DFT results

Task: estimate the r2SCAN+rVV10 result for CsPCl₆ in No. 148.
Answer: atomic volume 26.3 Å³/atom

Task: estimate the HSE06 result for Li2MgSbH in P4/mmm.
Answer: atomic volume 15.3 Å³/atom

Q: What does HSE06 give for YSnSbO₆ in No. 150?
A: The atomic volume is 12.7 Å³/atom.

Task: estimate the r2SCAN+rVV10 result for Cs₂NaRhCl₆ in No. 225.
Answer: atomic volume 26.5 Å³/atom

Q: What does r2SCAN+rVV10 give for Li2BaCaBi2 in P-3m1?
A: The atomic volume is 29.0 Å³/atom.

Task: estimate the HSE06 result for Cu₂CdGeO₄ in No. 21.
Answer: atomic volume 16.1 Å³/atom

Q: What does r2SCAN+rVV10 give for Li2IrPt in Pmm2?
A: The atomic volume is 13.2 Å³/atom.

Task: estimate the r2SCAN+rVV10 result for SrSb2O2S2 in C2/m.
Answer: atomic volume 21.8 Å³/atom

Task: estimate the r2SCAN+rVV10 result for LiBaCl₃ in No. 221.
Answer: atomic volume 22.5 Å³/atom

Measurements on LaCuSi (P63/mmc) find a volume of 21.41 Å³/atom (diffraction).
Q: What does r2SCAN give for LaCuSi in P-6m2?
A: The atomic volume is 21.5 Å³/atom.

Task: estimate the r2SCAN+U result for CoVO3 in P-1.
Answer: atomic volume 10.1 Å³/atom

Measurements on TlAgTe (Pnma) find a volume of 27.44 Å³/atom (diffraction).
Task: estimate the r2SCAN result for TlAgTe in No. 216.
Answer: atomic volume 29.2 Å³/atom

Task: estimate the r2SCAN+rVV10 result for Li₄Pb₇ in No. 71.
Answer: atomic volume 25.1 Å³/atom

Q: What does r2SCAN give for TiIrGe in No. 62?
A: The atomic volume is 15.2 Å³/atom.

Q: What does r2SCAN give for TaRu₃C in No. 221?
A: The atomic volume is 13.1 Å³/atom.

In the lab, NaBaBi (P-62m) shows a volume of 36.16 Å³/atom (diffraction).
Q: What does HSE06+D3 give for NaBaBi in No. 62?
A: The atomic volume is 33.7 Å³/atom.

Q: What does r2SCAN give for AgBC4N4 in P-43m?
A: The atomic volume is 18.9 Å³/atom.

Q: What does optB86b-vdW give for RhSeBr in No. 186?
A: The atomic volume is 22.4 Å³/atom.

Experimentally, Rb2HgO2 (I4/mmm) has a volume of 24.20 Å³/atom (diffraction).
Task: estimate the r2SCAN result for Rb₂HgO₂ in No. 139.
Answer: atomic volume 24.6 Å³/atom

Q: What does r2SCAN+rVV10 give for CdIn₂Te₂ in No. 36?
A: The atomic volume is 33.7 Å³/atom.

Task: estimate the r2SCAN result for LiTaWO6 in P42nm.
Answer: atomic volume 11.2 Å³/atom

Q: What does r2SCAN+rVV10 give for TaSCl₂ in No. 12?
A: The atomic volume is 22.6 Å³/atom.

Task: estimate the r2SCAN+rVV10 result for CsSnI₂Cl in No. 62.
Answer: atomic volume 38.6 Å³/atom

As measured, LaSe (Fm-3m) has a volume of 27.65 Å³/atom (diffraction).
Task: estimate the r2SCAN+rVV10 result for rock-salt LaSe in Fm-3m.
Answer: atomic volume 28.1 Å³/atom

Task: estimate the r2SCAN+rVV10 result for AcTeSe in Immm.
Answer: atomic volume 34.1 Å³/atom

Q: What does rev-vdW-DF2 give for TlCaSbTe₃ in No. 12?
A: The atomic volume is 33.2 Å³/atom.

Task: estimate the r2SCAN result for Hf₂Ta₄Pd in No. 139.
Answer: atomic volume 18.5 Å³/atom

In the lab, CoSbS (Pmn21) shows a volume of 17.15 Å³/atom (diffraction).
Task: estimate the PBE result for costibite cobalt antimony sulfide.
Answer: atomic volume 17.2 Å³/atom

Task: estimate the r2SCAN result for TiH₄As₂O₉ in No. 79.
Answer: atomic volume 10.7 Å³/atom

When LaOF (R-3m) is measured, the volume is 15.96 Å³/atom (diffraction).
Q: What does PBEsol give for rhombohedral lanthanum oxyfluoride?
A: The atomic volume is 15.6 Å³/atom.

Measurements on GaPO4 (C2221) find a volume of 13.89 Å³/atom (diffraction).
Q: What does r2SCAN+D4 give for low-cristobalite gallium phosphate?
A: The atomic volume is 13.4 Å³/atom.

Task: estimate the r2SCAN result for spinel cadmium aluminate.
Answer: atomic volume 10.5 Å³/atom